According to LDA, PtNi3Ti4Ge4 (P-43m) (remark: doubtful: it includes the strain energy of another functional's geometry) has an excess enthalpy over a mechanical mixture of F-43m TiPtGe and F-43m TiNiGe of 19.52 meV/atom.
At the r2SCAN level, Ga3LuSiGe3O14 (C2/m) shows a cell volume per atom of 10 Å3/atom.
According to r2SCAN+D3(BJ), AgHS (Aem2) (-0.75% biaxial strain in the (100) plane) (remark: doubtful: it relaxed to a cell whose proportions differ from the given one's by over 8%) has a cell volume per atom of 18 Å3/atom.
At the PBEsol level, ZrZnSi (P-6m2) shows an electrical resistivity at 300 K of 21 μΩ·cm.
At the SevenNet-0 (machine-learned potential) level, MnCu2SiSe4 (I-42m) shows a cell volume per atom of 22 Å3/atom.
At the LDA level, ordered LaP0.5Sb0.5 (R-3m) shows an average DOS within approximately ±0.4 eV of the Fermi level of 0.240 states/eV per atom.
At the mBJ level, IrAuS2 (R-3m) shows a mh* (harmonic average over directions) of 0.676 mₑ.
At the HSE06 level, In2ScYN4 (Cmmm) shows a cell length a of 6.599 Å, a lattice parameter b of 9.351 Å, a c of 3.299 Å, a theoretical density of 6.844 g cm⁻³ and an average nearest-neighbor distance of 2.307 Å.
At the r2SCAN level, ZnNi2Au (I-4m2) shows a theoretical density of 12.32 g cm⁻³, an average nearest-neighbor distance of 2.612 Å, a cell length a of 3.754 Å, a c of 7.266 Å and a mean distance between the nickel site and the 12 closest atoms of 2.626 Å.
According to r2SCAN, HgF2 (Pnma) (uniaxial ε_[100] = +3%, ε⊥ = 0) (remark: without LO-TO splitting) has a top zone-centre optical mode of 373 cm⁻¹.
According to HSE06, cubic CeO2 has a computed smallest direct gap of 3.758 eV. Experimentally, CeO2 (Fm-3m) has a smallest direct gap of 3.27 eV (cubic fluorite, powder, UV-vis absorption).
According to SCAN+rVV10, HfTe (Pnma) has an average DOS within approximately ±0.2 eV of the Fermi level of 0.323 states/eV per atom.
At the PBEsol level, RhSr2 (Fm-3m) shows a mean Fermi speed of 3.317 10⁵ m/s, a direction-averaged Drude plasma frequency of 3.330 eV and a direction-averaged ρλ of 16.16 10⁻¹⁶ Ω m².
According to PBEsol, CdSrSi (P6_3/mmc) has an E_f of -0.4 eV per atom.
According to PBEsol, Co2Ru2YLaB4 (C222) (uniaxially strained by -0.75% along [100]) has a min. optical phonon freq. at Γ (imag. as negative) of 117.4 cm⁻¹.
According to MN15-L, HfRu2Sb (P4/mmm) has an average DOS within approximately ±0.2 eV of the Fermi level of 0.362 states/eV per atom and a mean Fermi speed of 4.616 10⁵ m/s.